## monoclinic potassium nickel fluoride KNiF₅ (space group P2₁/c)
HSE06 results
calculated band gap: 3.40 eV

## cubic barium aluminum niobate (Ba₂AlNbO₆) (space group Fm3̄m)
HSE06 results
calculated band gap: 4.49 eV

## schafarzikite-type zinc antimonite
HSE06 results
calculated band gap: 3.65 eV

## ZnCo2O4 (space group P4122)
r2SCAN results
calculated band gap: 0.50 eV
experiment: ZnCo2O4 (Fd-3m): band gap 1.3 eV (film, x-ray photoemission and absorption with optical spectroscopy)

## tetragonal AgCuZnSiTe₄ (space group I4̄)
HSE06 results
calculated band gap: 1.64 eV

## NdZnSi (space group P-6m2)
r2SCAN results
remark: 4f levels left out
calculated band gap: 0.00 eV

## trigonal calcium bismuth oxide CaBi₂O₆ (space group P3̄1m)
DD-r²SCANH with spin-orbit coupling results
calculated band gap: 3.53 eV

## triclinic Sn₇Te₂Cl₁₀ (space group P1)
HSE06 results
calculated band gap: 1.78 eV